First-principles data

At the rigid-ion Morse (force field) level, BaSrSnTiO6 (#47) shows a K_0 of 160 GPa.
According to PET-OMAD-S (machine-learned potential), wurtzite HgTe has a K_0 of 38 GPa. When HgTe (cubic ZnS type, F-43m) is measured, the bulk modulus is 44 GPa (mean cation polyhedral modulus, equals crystal's by symmetry).
According to PBEsol, CdHgSSe (#156) has a K_0 of 55 GPa.
According to r2SCAN, rock-salt MgS has a K_0 of 81 GPa. As measured, it has a bulk modulus of 78.9 GPa (powder, high-pressure equation of state).
At the MACE-MPA-0 (machine-learned potential) level, HfWSi4 (#13) shows a K_0 of 199 GPa.
At the PBE level, TaNbMo2 (#47) shows a K_0 of 220 GPa.
At the RPBE level, Zr4Co4Sb3As (#215) shows a K_0 of 134 GPa.
At the MACE-MPA-0 (machine-learned potential) level, Zn3MnO4 (#221) shows a K_0 of 167 GPa.